First-principles data

tetragonal LuPb₂ (space group I4/mmm, No. 139), (001) slab, t_film = 11.0 Å by GGA-PBEsol (remark: doubtful) => near-Fermi-level density of states (DOS, window half-width ≈ 0.2 eV) 0.759 states/eV per atom
Al5Si (space group P-62m), (10-10) surface, 12.7 Å film by HSE => WF 4.24 eV
Ti₂MoAl, slab model of the (110) surface, ~14 Å thick, outermost Ti replaced by W by HSE => near-Fermi-level density of states (DOS, window half-width ≈ 0.2 eV) 0.468 states/eV per atom
orthorhombic ordered Sr₀.₇₅Ca₀.₂₅S (space group Cmmm, No. 65), N incorporated on the S sublattice (next to 1 Ca and 5 Sr), 1 in every 16 substituted by r²SCAN => total magnetic moment per cell 1 Bohr magnetons
orthorhombic Rb₂CdPb (space group Cmcm, No. 63), In incorporated on the Pb sublattice, 1 in every 8 substituted by GGA-PBEsol => substitution energy E_sub 0.63 eV
L12 TiIr₃, Ag incorporated on the Ir sublattice, 1 in every 24 substituted by GGA-PBEsol => near-Fermi-level density of states (DOS, window half-width ≈ 0.4 eV) 0.695 states/eV per atom
monoclinic ordered Hf₀.₅Ti₀.₅Se₁.₅Te₀.₅ (space group P2₁/m, No. 11), neutral Te-on-Hf antisite defect, 24 atoms/cell by HISS => near-Fermi-level density of states (DOS, window half-width ≈ 0.4 eV) 0.143 states/eV per atom
ilmenite-type calcium tin oxide, (101̄1) slab, t_film = 4.5 Å by DFT-LDA => IP 4.90 eV [expt.: CaSnO3 (Pnma): ionisation energy = 8.305 eV (film, 12 nm, in situ UPS)]
triclinic NbWS₄ (space group P1, No. 1), neutral W monovacancy, 36 atoms/cell by r2SCAN+D3(BJ) => near-Fermi-level density of states (DOS, window half-width ≈ 0.4 eV) 0.500 states/eV per atom
cubic Mn₂IrAl (space group F4̄3m, No. 216) by GGA-PBEsol (remark: doubtful; without LO-TO splitting) => top zone-centre optical mode 354 cm⁻¹
VMoF6 (space group R-3) by HISS => magnetic moment per atom 0.62 μB per atom
Hf5RhSb2 (space group I4/mcm), (101) surface, 12.2 Å film by HSE => WF 3.73 eV
orthorhombic Co₄Pt₃Ni (space group Immm, No. 71) by MACE-MPA-0 (machine-learned potential) => V/N 12.9 Å3/atom
La5Ga4Al (space group P4/mmm), (101) surface, 14.6 Å film by r²SCAN => surface energy per unit area 1.11 J/m^2
orthorhombic SrHf₂N₃ (space group Immm, No. 71), neutral Sr monovacancy, 30 atoms/cell by r2SCAN+SOC => near-Fermi-level density of states (DOS, window half-width ≈ 0.4 eV) 0.222 states/eV per atom
cubic Y₃Fe₄Si₄ (space group I4̄3m, No. 217), neutral interstitial Xe atom, 33 atoms/cell by HISS => near-Fermi-level density of states (DOS, window half-width ≈ 0.4 eV) 0.358 states/eV per atom
orthorhombic FeAl₆ (space group Cmcm, No. 63), Sc incorporated on the Al sublattice (site 2 of 3), 1 in every 24 substituted by vdW-DF3-opt1 => near-Fermi-level density of states (DOS, window half-width ≈ 0.4 eV) 0.350 states/eV per atom
cubic trinickel silicide (space group Pm3̄m, No. 221), (311) slab, t_film = 7.3 Å by GGA-PBEsol => near-Fermi-level density of states (DOS, window half-width ≈ 0.2 eV) 0.935 states/eV per atom
orthorhombic Ca₂Pt₄GaSi₃ (space group C222, No. 21), Al incorporated on the Si sublattice (5-fold site), 1 in every 9 substituted by optPBE-vdW (remark: doubtful: it includes the strain energy of another functional's geometry) => substitution energy E_sub -0.26 eV
orthorhombic La₂Pd₃InGa₄ (space group C222, No. 21), Al incorporated on the Ga sublattice (site 1 of 3), 1 in every 12 substituted by HSE => near-Fermi-level density of states (DOS, window half-width ≈ 0.4 eV) 0.468 states/eV per atom
monoclinic barium orthotitanate (space group P2₁/c, No. 14), Hf incorporated on the Ti sublattice, 1 in every 4 substituted by TM (remark: doubtful: it includes the strain energy of another functional's geometry) => substitution energy E_sub 0.08 eV
rhombohedral La₄Zr₃O₁₂ (space group R3̄, No. 148) by r²SCAN => a-axis length 5.837 Å, c-axis lattice parameter 26.70 Å
Nb4Pt (space group C2/m), (110) surface, 13.0 Å film by TASK => near-Fermi-level density of states (DOS, window half-width ≈ 0.2 eV) 0.845 states/eV per atom
rhombohedral In₅N₃As₂ (space group R3̄m, No. 166), (112̄0) slab, t_film = 6.9 Å by HSE (remark: doubtful: this k-mesh is coarse for a metal) => WF 4.64 eV
triclinic CrZnSF₅ (space group P1, No. 1), neutral F monovacancy (site 8 of 10), 32 atoms/cell by HISS (remark: doubtful: a label or description may not fit the structure that was computed) => theoretical largest spacing between adjacent energy levels near the Fermi level 2.478 eV, theoretical gap between the highest occupied and lowest unoccupied levels 2.478 eV
cubic BaNiSn (space group P2₁3, No. 198), (110) slab, t_film = 9.7 Å by r²SCAN => WF 2.47 eV
rhombohedral Mg₅Al₉ (space group R3̄m, No. 166), neutral Al monovacancy (site 3 of 3), supercell size: 56 atoms, chemical potential limit: Mg-rich by GGA-PBEsol (remark: doubtful) => formation energy 0.59 eV
monoclinic Ta₅WC₆ (space group C2/m, No. 12) by GGA-PBEsol => near-Fermi-level density of states (DOS, window half-width ≈ 0.4 eV) 0.354 states/eV per atom
tetragonal Y₂ScZn (space group P4mm, No. 99), Lu incorporated on the Y sublattice (next to 1 Sc, 8 Y and 4 Zn), 1 in every 16 substituted by HSE => substitution energy E_sub 0.01 eV
rhombohedral CaHgBr₂ (space group R3̄m, No. 166), (112̄0) slab, t_film = 6.2 Å by r2SCAN+SOC => IP 6.00 eV
monoclinic TlCu₃Se₂ (space group C2/m, No. 12), (100) slab, t_film = 13.8 Å by r²SCAN => surface energy per unit area 0.45 J/m^2
tetragonal Au₈Sn (space group I4/mmm, No. 139) by SCAN => near-Fermi-level density of states (DOS, window half-width ≈ 0.4 eV) 0.322 states/eV per atom